First-principles data

Ti<sub>4</sub>CdSb [#187] / mBEEF / density of states within about 0.2 eV of the Fermi level 0.979 states/eV per atom
Ge<sub>2</sub>S<sub>2</sub>SeTe [#6] / DFT-LDA / density of states within about 0.2 eV of the Fermi level 0.282 states/eV per atom
HfCoCu4 [F-43m] / MACE-MPA-0 (machine-learned potential) / energy of formation -0.06 eV per atom
ScPt3Ge [P4mm] / GGA-PBEsol / volume 17.8 Å³ per atom
β-MoNi<sub>4</sub> / GGA-PBEsol / volume 11.2 Å³ per atom [experimental value: volume 11.66 Å³/atom (diffraction)]
LuMnRuGe<sub>2</sub> [#119] / MS-PBEl (remark: doubtful: it includes the strain energy of another functional's geometry) / energy of formation -0.61 eV per atom
Mg<sub>5</sub>S<sub>2</sub>SeTe<sub>2</sub> [#12] / GGA-PBEsol / energy of formation -1.12 eV per atom
Sc<sub>4</sub>CuSeS<sub>2</sub> [#10] / MACE-MPA-0 (machine-learned potential) / volume 18.6 Å³ per atom
Hf<sub>3</sub>Fe [#63] / DFT-LDA / calculated band gap 0.00 eV
Ti<sub>2</sub>FeN [#166] / GGA-PBEsol / elastic constant C12 106.1 GPa / elastic constant C13 95.47 GPa / elastic constant C33 334.7 GPa / elastic constant C44 43.43 GPa / largest spin moment on one atom 1.004 μB / Poisson's ratio (Hill average) 0.321
C<sub>14</sub>H<sub>9</sub>I [#62], at 6 GPa / HSE06+D3(BJ) (remark: doubtful: the cell isn't fully relaxed) / lowest optical phonon at the zone centre (negative if imaginary) 22.86 cm⁻¹
K<sub>3</sub>OsS<sub>4</sub> [#139] / GGA-PBEsol / volume 25.4 Å³ per atom
tetragonal CHN, at 0.5 GPa / rVV10 / lowest optical phonon at the zone centre (negative if imaginary) 232.3 cm⁻¹
SrTlO<sub>6</sub>Br [#149] / MACE-MPA-0 (machine-learned potential) / bulk modulus 74 GPa
LaHgPb [#186] / r2SCAN meta-GGA / volume 29.2 Å³ per atom
Mg2HgSnSe4 [Pmm2] / r2SCAN meta-GGA / density of states within about 0.2 eV of the Fermi level 0.186 states/eV per atom / shear modulus (Hill average) 29.07 GPa / Young's modulus (Hill average) 75.16 GPa / Poisson's ratio (Hill average) 0.293 / longitudinal speed of sound in a polycrystal 4.021 km/s / transverse speed of sound in a polycrystal 2.177 km/s
MnNiTe<sub>2</sub>O<sub>8</sub> [#164] / r2SCAN meta-GGA (remark: doubtful) / hole mass (harmonic mean over directions) 0.772 m_e
Ta<sub>3</sub>VC<sub>2</sub>P<sub>2</sub> [#164] / r2SCAN meta-GGA / volume 12.9 Å³ per atom
cubic CsPbCl<sub>3</sub> [#221], +3% uniaxial strain along [110] / r2SCAN meta-GGA / volume 36.8 Å³ per atom [experimental value: unstrained CsPbCl3 (Pm-3m): volume 35.22 Å³/atom (diffraction)]
Ni<sub>4</sub>Sn<sub>3</sub>Sb [#15] / DFT-LDA / density of states within about 0.4 eV of the Fermi level 0.490 states/eV per atom
YCu<sub>2</sub>Al<sub>3</sub> [#191] / PET-OMat-S (machine-learned potential) / volume 16.8 Å³ per atom
Ba<sub>2</sub>PdS [#166], on the lattice of Ba2PdSe / GGA-PBEsol / calculated band gap 0.83 eV
UCoAl [#189], +2.25% biaxial strain in the (0001) plane / r2SCAN meta-GGA (remark: doubtful: a reported test of magnetic order or of stability may not show what is said of it) / net moment 0.51 μB per atom
Pb<sub>2</sub>Zn<sub>2</sub>STe<sub>3</sub> [#160] / GGA-PBEsol / volume 32.3 Å³ per atom
CaMo2O5 [Pmmn] / r2SCAN meta-GGA / volume 13.0 Å³ per atom
Sc<sub>2</sub>ZrNiCu<sub>2</sub>Al<sub>3</sub> [#38], +0.75% biaxial strain in the (100) plane / HSE06 hybrid DFT / calculated band gap 0.00 eV
MnCoPtAu<sub>6</sub> [#8] / SevenNet-0 (machine-learned potential) / shear modulus (Hill average) 19.69 GPa / Young's modulus (Hill average) 56.53 GPa / Poisson's ratio (Hill average) 0.436 / longitudinal speed of sound in a polycrystal 3.245 km/s / transverse speed of sound in a polycrystal 1.095 km/s / elastic Debye temperature 144.9 K
CdFe<sub>2</sub>O<sub>4</sub> [#74] / r2SCAN meta-GGA / energy of formation -1.48 eV per atom [experimental value: CdFe2O4 (Fd-3m): formation enthalpy -1065 kJ/mol (298 K)]
TiPt3S3Se5 [P3m1] / rVV10 / volume 21.2 Å³ per atom
Sc<sub>4</sub>Sb<sub>3</sub>Se [#65] / SCAN (remark: doubtful: it includes the strain energy of another functional's geometry) / energy of formation -1.22 eV per atom
ZnWN<sub>2</sub> [#194] / HSE06 hybrid DFT / calculated band gap 0.91 eV
ScGe<sub>2</sub>BiTe<sub>5</sub> [#156] / rev-vdW-DF2 / calculated band gap 0.61 eV